[PBEsol] body-centered cubic Y, at p = 2 GPa: V/N = 29.9 Å³/atom [experimental value: Y (P63/mmc) at ambient pressure: volume 33.18 Å³/atom (diffraction)]